{"compound": "Zr2NbP3", "space_group": "P63/mmc", "system": "wavelength: 633, thickness: 10", "method": "PBEsol, from the optical spectrum", "ħω_p (Drude) [eV]": 4.13}
{"compound": "BaSr", "space_group": "Pm-3m", "method": "linear response in r2SCAN", "e-ph coupling parameter λ from the r²SCAN meta-GGA": 0.23}
{"compound": "SrYPt", "space_group": "Pnma", "method": "r²SCAN", "E_form [eV per atom]": -0.83}
{"compound": "LiCaSb", "space_group": "Pnma", "method": "DD-r2SCANH with spin-orbit coupling", "DD-r²SCANH direct–fundamental gap difference E_g,dir − E_g [eV]": 0.00}
{"compound": "sodium bis(oxalato)borate", "space_group": "Cmcm", "method": "r²SCAN", "magnetic moment per atom [μB/atom]": 0.00}
{"compound": "Cs2NaBi", "space_group": "P63/mmc", "method": "r2SCAN+rVV10", "average volume per atom [A^3/atom]": 46.5}
{"compound": "NaCuCO3", "space_group": "P21/m", "method": "r²SCAN", "optical dielectric constant calculated with r2SCAN": 3.53}
{"compound": "RbBF4", "space_group": "I41/amd", "method": "r2SCAN+rVV10", "frequency of the lowest-lying optic mode at the zone centre [cm^-1]": -23, "highest zone-centre phonon wavenumber with the longitudinal-optical (LO) correction [cm^-1]": 1157}
{"compound": "Pd2AuIn", "space_group": "I4/mmm", "method": "r²SCAN", "E_form [eV per atom]": -0.46}
{"compound": "ordered Mg0.5Zn0.5Ni3N", "space_group": "Fm-3m", "method": "r²SCAN", "calculated density [g/cm³]": 7.40, "ΔE vs. competing phases [meV per atom]": 58, "cohesive energy E_c [eV per atom]": 4.25, "D(E_F) [per eV per atom]": 0.52}
{"compound": "Cs2BiF5", "space_group": "P4/mmm", "method": "r2SCAN+rVV10", "average volume per atom [A^3/atom]": 25.3}
{"compound": "Au3InSb2", "space_group": "Cmcm", "method": "r2SCAN+rVV10", "magnetic moment per atom [μB/atom]": 0.00}
{"compound": "RbKNa", "space_group": "Imma", "method": "r2SCAN+rVV10", "magnetic moment per atom [μB/atom]": 0.00}
{"compound": "BiSiF6", "space_group": "C2/m", "method": "r2SCAN+rVV10", "E_form [eV per atom]": -2.96}
{"compound": "Tl2MoO4", "space_group": "C2", "method": "r²SCAN", "E_form [eV per atom]": -1.68}
{"compound": "CaSi(BO3)2", "space_group": "R-3", "method": "r²SCAN", "average volume per atom [A^3/atom]": 9.4}
{"compound": "MgAl2Te4", "space_group": "R-3m", "method": "an independent-particle absorption spectrum (r2SCAN+rVV10, shifted to HSE06's gap)", "birefringence Δn at 589 nm": 0.244, "index of refraction at 589 nm": 2.90, "computed absorption onset relative to the band gap [eV]": 0.39}
{"compound": "Pd5Tl2Se2", "space_group": "P4/mmm", "method": "r²SCAN", "phonon-limited resistivity along the most conductive direction at 300 K [micro-ohm cm]": 52.81, "ratio of the resistivity along the least conductive direction to that along the most conductive": 3.91, "Ziman resistivity ρ_e-ph at T = 77 K (r²SCAN) [micro-ohm cm]": 14.00, "temperature coefficient of resistivity (TCR) due to electron-phonon scattering at 300 K, calculated with r2SCAN [% per K]": 0.347, "r2SCAN Drude scattering time τ at 300 K [fs]": 8.8, "Drude plasma frequency calculated with r2SCAN [eV]": 2.82}
{"compound": "Ba5Zr2O9", "space_group": "P2/c", "method": "r²SCAN", "magnetic moment per atom [μB/atom]": 0.00}
{"compound": "Cs4UO5", "space_group": "I4/m", "method": "r²SCAN", "magnetic moment per atom [μB/atom]": 0.00}
{"compound": "LiYPd2As2", "space_group": "P-3m1", "method": "r²SCAN", "phonon-limited resistivity at 300 K along the most conductive direction (r2SCAN) [micro-ohm cm]": 29.59}
{"compound": "CaIrGe3", "space_group": "I4mm", "method": "r2SCAN with spin-orbit coupling", "average band spin splitting at the Fermi energy calculated with r2SCAN [meV]": 167}
{"compound": "BaMg2Au4Si2", "space_group": "P4/mmm", "method": "r²SCAN", "phonon-limited resistivity at 300 K along the most conductive direction (r2SCAN) [micro-ohm cm]": 16.98, "maximum-to-minimum directional resistivity ratio from the r²SCAN functional": 1.45, "Ziman resistivity ρ_e-ph at T = 77 K (r²SCAN) [micro-ohm cm]": 3.71, "temperature coefficient of resistivity (TCR) due to electron-phonon scattering at 300 K, calculated with r2SCAN [% per K]": 0.354, "r2SCAN Drude scattering time τ at 300 K [fs]": 9.4, "Drude plasma frequency calculated with r2SCAN [eV]": 5.23}
{"compound": "Li3NiH3", "space_group": "P4/mmm", "method": "r²SCAN", "E_form [eV per atom]": -0.33}
{"compound": "Ba6HgSn3Ta2O18", "space_group": "I4/m", "method": "r²SCAN", "modulus of elasticity in shear [GPa]": 67, "E-modulus [GPa]": 174}
{"compound": "LiSi8", "space_group": "Imm2", "method": "r²SCAN", "calculated density [g/cm³]": 2.32, "ΔE vs. competing phases [meV per atom]": 107, "cohesive energy E_c [eV per atom]": 4.27, "D(E_F) [per eV per atom]": 0.33}
{"compound": "Cs2RbBiO4", "space_group": "Pmmn", "method": "r2SCAN+rVV10", "calculated density [g/cm³]": 5.14, "cohesive energy E_c [eV per atom]": 3.46}
{"compound": "NaInAl2Te4", "space_group": "I422", "method": "r2SCAN+rVV10", "frequency of the lowest-lying optic mode at the zone centre [cm^-1]": 30, "highest zone-centre phonon wavenumber with the longitudinal-optical (LO) correction [cm^-1]": 341, "mean wavenumber of the polar vibrational modes [cm^-1]": 36}
{"compound": "BaIrP", "space_group": "P213", "method": "linear response in PBEsol", "electron-phonon coupling constant λ": 0.34}
{"compound": "rock-salt AgCl", "space_group": "Fm-3m", "method": "HSE06 with spin-orbit coupling", "computed bandgap energy [eV]": 2.36, "experiment": "band gap = 3.0 eV"}
{"compound": "HgCrO4", "space_group": "Cmcm", "method": "an optimally tuned hybrid with spin-orbit coupling", "computed bandgap energy [eV]": 2.87}
{"compound": "K2PdC2", "space_group": "Immm", "system": "gap: HSE06, wavelength: 589, thickness: 500", "method": "r2SCAN with independent particles and HSE06's gap, where absorption reaches 1 per μm", "absorption onset (α = 1 μm⁻¹) [eV]": 2.11}